Within GGA-PBEsol, Pb3Hf2O7 [I4/mmm] is found to have a density of 10.31 g/cm³, a mean distance to the nearest neighbour of 2.176 Å, a lattice constant a of 4.101 Å, a lattice constant c of 20.89 Å and a mean distance from the Hf site to its 6 nearest neighbours of 2.058 Å. baddeleyite-type O₂Ti was studied in GGA-PBE, where its density equals 4.436 g/cm³, its mean distance to the nearest neighbour equals 1.915 Å, its lattice constant a equals 4.854 Å, its lattice constant b equals 4.909 Å, its lattice constant c equals 5.099 Å and its β of the conventional cell equals 100.2 °. When it is measured, the density is 4.72 g/cm³ (akaogiite). Within GGA-PBEsol, AlIn3P4 [P-43m] is found to have a density of 4.282 g/cm³, a mean distance to the nearest neighbour of 2.444 Å, a lattice constant a of 5.770 Å and a mean distance from the Al site to its 4 nearest neighbours of 2.389 Å. Within GGA-PBEsol, Heusler AlCrFe₂ is found to have a density of 7.227 g/cm³, a mean distance to the nearest neighbour of 2.423 Å, a lattice constant a of 5.596 Å and a mean distance from the Cr site to its 8 nearest neighbours of 2.423 Å. Experimentally, it has a = 5.791 Å (295 K, powder X-ray diffraction). BeSeTeZn [R3m, No. 160] was studied in GGA-PBEsol, where its density equals 5.206 g/cm³, its mean distance to the nearest neighbour equals 2.399 Å, its lattice constant a equals 3.974 Å, its lattice constant c equals 19.66 Å and its mean distance from the Be site to its 4 nearest neighbours equals 2.386 Å. Within GGA-PBEsol, Ba₆O₁₀SiTi [I4̄2m, No. 121] is found to have a density of 5.745 g/cm³, a mean distance to the nearest neighbour of 2.157 Å, a lattice constant a of 7.281 Å, a lattice constant c of 11.56 Å and a mean distance from the Ti site to its 4 nearest neighbours of 1.804 Å. Within GGA-PBE, Ba2ZrPbO6 [P4/mmm] is found to have a density of 7.052 g/cm³, a mean distance to the nearest neighbour of 2.296 Å, a lattice constant a of 6.053 Å, a lattice constant c of 4.300 Å and a mean distance from the Pb site to its 6 nearest neighbours of 2.176 Å. half-Heusler LuPdBi [F-43m] was studied in r²SCAN, where its density equals 11.25 g/cm³, its mean distance to the nearest neighbour equals 2.864 Å, its lattice constant a equals 6.615 Å and its mean distance from the Pd site to its 8 nearest neighbours equals 2.864 Å. Experimentally, it has a = 6.57 Å (half-Heusler (MgAgAs type), single crystal, X-ray diffraction). Within GGA-PBEsol, Cs2S [P63/mmc] is found to have a density of 4.539 g/cm³, a mean distance to the nearest neighbour of 3.481 Å, a lattice constant a of 5.733 Å, a lattice constant c of 7.656 Å and a mean distance from the S site to its 3 nearest neighbours of 3.310 Å. In experiments on Cs2S (Pnma), the density is 4.15 g/cm³ (pycnometric). FeMn₂SSe₂ [P3m1, No. 156] was studied in GGA-PBEsol, where its density equals 6.263 g/cm³, its mean distance to the nearest neighbour equals 2.421 Å, its lattice constant a equals 3.571 Å, its lattice constant c equals 8.541 Å and its mean distance from the Fe site to its 3 nearest neighbours equals 2.210 Å. Within GGA-PBE, C49 HfSi2 [Cmcm] is found to have a density of 7.926 g/cm³, a mean distance to the nearest neighbour of 2.571 Å, a lattice constant a of 3.686 Å, a lattice constant b of 14.60 Å, a lattice constant c of 3.656 Å and a mean distance from the Hf site to its 10 nearest neighbours of 2.793 Å. Measurements on it find a density of 7.981 g/cm³ (X-ray) and a = 3.672, b = 14.57, c = 3.641 Å (diffraction, on the paper's own axes). Within GGA-PBEsol, CsSc2P2 [I4/mmm] is found to have a density of 3.213 g/cm³, a mean distance to the nearest neighbour of 2.856 Å, a lattice constant a of 4.583 Å, a lattice constant c of 14.01 Å and a mean distance from the Sc site to its 4 nearest neighbours of 2.572 Å. Within rVV10, ordered W₀.₅Mo₀.₅Se₃ [Amm2, No. 38] is found to have a density of 6.108 g/cm³, a mean distance to the nearest neighbour of 2.420 Å, a lattice constant a of 4.960 Å, a lattice constant b of 4.875 Å, a lattice constant c of 16.95 Å and a mean distance from the Se site to its first shell of neighbours of 2.503 Å. ordered WS₀.₅Se₁.₅ [Pmm2, No. 25] was studied in r²SCAN+D3(BJ), where its density equals 8.849 g/cm³, its mean distance to the nearest neighbour equals 2.487 Å, its lattice constant a equals 3.266 Å, its lattice constant b equals 12.94 Å and its lattice constant c equals 5.654 Å. ordered Sc₀.₅In₀.₅N [Pm, No. 6] was studied in GGA-PBEsol, where its density equals 6.591 g/cm³, its mean distance to the nearest neighbour equals 2.248 Å, its lattice constant a equals 5.591 Å, its lattice constant b equals 3.237 Å, its lattice constant c equals 7.842 Å and its β of the conventional cell equals 90.17 °. CsGe₃Pt [I4mm, No. 107] was studied in GGA-PBEsol, where its density equals 8.175 g/cm³, its mean distance to the nearest neighbour equals 2.746 Å, its lattice constant a equals 4.584 Å, its lattice constant c equals 10.55 Å and its mean distance from the Cs site to its 17 nearest neighbours equals 3.516 Å. C₃Si₃Sn₂V₂ [P3m1, No. 156] was studied in rev-vdW-DF2, where its density equals 5.089 g/cm³, its mean distance to the nearest neighbour equals 2.088 Å, its lattice constant a equals 3.141 Å, its lattice constant c equals 17.55 Å and its mean distance from the V site to its first shell of neighbours equals 2.569 Å. Within GGA-PBEsol, MgLu2S4 [Fd-3m] (started as Fd-3m) is found to have a density of 5.212 g/cm³, a mean distance to the nearest neighbour of 2.518 Å, a lattice constant a of 10.86 Å and a shortest distance from Mg to another atom of 2.465 Å. Experimentally, it has a = 10.95 Å (spinel). C₂NbZr [Pmmn, No. 59] was studied in r²SCAN, where its density equals 7.145 g/cm³, its mean distance to the nearest neighbour equals 2.265 Å, its lattice constant a equals 3.238 Å, its lattice constant b equals 4.600 Å, its lattice constant c equals 6.496 Å and its mean distance from the Nb site to its 6 nearest neighbours equals 2.270 Å. Within r²SCAN, rock-salt SbY [Fm3̄m, No. 225] is found to have a density of 5.838 g/cm³, a mean distance to the nearest neighbour of 3.106 Å, a lattice constant a of 6.212 Å and a mean distance from the Sb site to its 6 nearest neighbours of 3.106 Å. Measurements on it find a density of 5.97 g/cm³ (298 K) and a = 6.165 Å (NaCl type). GaMnNi₂ [Fm3̄m, No. 225] was studied in GGA-PBEsol, where its density equals 8.562 g/cm³, its mean distance to the nearest neighbour equals 2.480 Å, its lattice constant a equals 5.726 Å and its mean distance from the Ni site to its 8 nearest neighbours equals 2.480 Å. As measured, GaMnNi2 (Fm-3m) has a density of 8.22 g/cm³ (L2_1, single crystal, X-ray density from cell with a = 5.805 A, X-ray diffraction) and a = 5.83 Å (L2_1 Heusler). Within GGA-PBE, A15 Mo3Ga [Pm-3n] is found to have a density of 9.713 g/cm³, a mean distance to the nearest neighbour of 2.555 Å, a lattice constant a of 4.963 Å and a mean distance from the Ga site to its 12 nearest neighbours of 2.774 Å. In experiments on it, a = 4.939 Å (40 K, diffraction). diamond (C) (+3% biaxial strain in the (001) plane) was studied in GGA-PBEsol, where its density equals 3.377 g/cm³, its mean distance to the nearest neighbour equals 1.566 Å, its shortest distance from C to its first shell of neighbours equals 1.566 Å, its longest distance from C to its first shell of neighbours equals 1.566 Å and its strain normal to the (001) plane equals -0.765 %. Experiment gives unstrained C (diamond (bort), Fd-3m) a density of 3.5 g/cm³. rhombohedral GeSe was studied in LDA, where its density equals 5.889 g/cm³, its mean distance to the nearest neighbour equals 2.648 Å, its lattice constant a equals 3.892 Å, its lattice constant c equals 9.779 Å and its mean distance from the Se site to its 3 nearest neighbours equals 2.648 Å. As measured, it has c = 10.01 Å (powder XRD). As measured, GeSe (orthorhombic, Pnma) has a density of 5.56 g/cm³.